DFT results

With r2SCAN+rVV10, we obtain for InS in R3m an atomic volume of 26.3 A^3/atom. In experiments on InS (Pnnm), the volume is 23.29 Å³/atom (diffraction).
Calculations on Be5Hf in P6/mmm with PET-OMAD-S (machine-learned potential) yield an atomic volume of 10.1 A^3/atom.